First-principles data

With DD-r2SCANH with spin-orbit coupling, we obtain for CaGa6Te10 [C2] a theoretical electronic band gap of 1.61 eV.
With vdW-DF3-opt2, we obtain for Ba2Hg [I4/mmm] a net spin moment of 0.00 Bohr magnetons per atom.
With r2SCAN+rVV10, we obtain for CaPd6Sn4 [P-6m2] an average volume per atom of 19.0 Å3/atom.
With r2SCAN, we obtain for MgCu2Si [Fm-3m] a bulk modulus B of 114 GPa.
Calculations on ZnIn2GeN4 [Pc] with r2SCAN yield a density ρ of 6.60 g/cm3, a signed distance to the hull of all other phases (positive above) of 16 meV per atom and an atomisation energy per atom of 3.86 eV per atom.
With r2SCAN, with independent particles, we obtain for Ta5Ge3B [P6_3/mcm] a film extinction coefficient at 365 nm of 2.52 and a Re(ñ) of the film at 365 nm of 2.83.
Calculations on the LaGaTe2 (131) surface [Cmcm] with r2SCAN+rVV10 yield a work function φ of 3.31 eV.
With PBEsol, we obtain for L21 ErCu2In an average volume per atom of 17.1 Å3/atom. As measured, it has a volume of 17.58 Å³/atom (diffraction).
With r2SCAN, we obtain for V4W3Al [Pmmm] a heat of formation of -0.14 eV per atom.
Calculations on ZrSnSe4 [P-3m1] with HSE06 with spin-orbit coupling yield a CB-edge spin splitting Δ_c from HSE06 of 0.000 meV, a bandgap calculated using HSE06 with SOC of 0.75 eV, a VB-edge spin splitting Δ_v from HSE06 of 0.000 meV, a VBM k-linear spin-splitting strength (HSE06+SOC) of 0.00 eV Å, a linear-in-k spin-splitting parameter of the conduction band edge from HSE06 of 0.00 eV Å and a difference between the minimum direct gap and the fundamental gap (HSE06+SOC) of 0.79 eV.
Calculations on the ZnIn2GeAs4 (211) surface [I-42m] with r2SCAN+rVV10 yield a surface energy per unit area of 0.80 J/m².
Calculations on Cu2SiTe3 [Cc] with HSE06 yield a theoretical E_g (direct) of 1.00 eV and a theoretical E_g (with SOC) of 0.67 eV.
With r2SCAN, we obtain for Sc2Co3Ga5 [Ibam] a net spin moment of 0.00 Bohr magnetons per atom.
Calculations on TiV2O7 [Pa-3] with Meep, on r2SCAN+U with the gap of HSE06 yield a WGP ER (λ = 365 nm) of 0.6 dB and a 365 nm transmittance as a wire-grid polarizer of 96 %.
With r2SCAN, with a whole hole, we obtain for β-strontium imide (element: N, hole: whole) a position of the first maximum in the first derivative of the full-core-hole N K-edge XAS spectrum of 397.5 eV, a position of the first N K-edge XANES peak (full core hole) of 398.0 eV, a full-core-hole (FCH) N 1s photoabsorption cross section at the lowest-energy peak of 1.233 Mb and a position of the nitrogen K-edge absorption maximum in the full core-hole (FCH) approximation of 399.8 eV.
Calculations on Hf6CN2 [P-31m] with r2SCAN yield a width of the spectral range with hyperbolic behavior of 0.00 eV, a metric chroma (C*) of 7, a lightness in CIE L*a*b* colour space of 71, a redness (a*) of -3, a b* of 6 and a smallest eigenvalue of the plasma frequency tensor of 3.33 eV.